Computed values

We ran B3PW91 on CaCdPH [R-3m] and found that its volume is 19.1 Å³/atom.

When BaSi2 [P4332] (+2.4% biaxial strain in the (001) plane) is calculated with PBEsol, the volume is 25.3 Å³/atom. Experiment gives unstrained BaSi2 (P-3m1) a volume of 25.20 Å³/atom (diffraction).

We ran LDA on Pb₅S₃Se₂ [R-3m] (-3% strain applied along the [0001] axis) and found that its volume is 25.9 Å³/atom.

We ran PET-OMat-S (machine-learned potential) on SrCaMo₂O₈ [I-4] and found that its volume is 14.3 Å³/atom.

We ran PBEsol on PdCuBiO [P4/nmm] and found that its volume is 18.1 Å³/atom.

We ran vdW-DF-cx on L21 NbRu₂Ga and found that its volume is 14.6 Å³/atom.

When AuGeAs₂ [C2/m] ((100)-plane biaxial strain: +1%) is calculated with HSE06, the volume is 20.5 Å³/atom.

When YNiSb [F-43m] is calculated with LDA, the volume is 19.9 Å³/atom. Experimentally, it has a volume of 20.96 Å³/atom (diffraction).

When VPdGe [P-62m] is calculated with MACE-MPA-0 (machine-learned potential) (remark: not the ground state; doubtful: it relaxed to a cell whose proportions differ from the given one's by over 8%), the volume is 14.9 Å³/atom.

When Ta₅Mo [Cmmm] is calculated with BEEF-vdW, the volume is 17.9 Å³/atom.

When LaPdGeO [P4/nmm] is calculated with PBEsol, the volume is 17.7 Å³/atom.

When Si4C3Ge [I-42m] (at 7.5 GPa) is calculated with HSE06, the volume is 12.0 Å³/atom.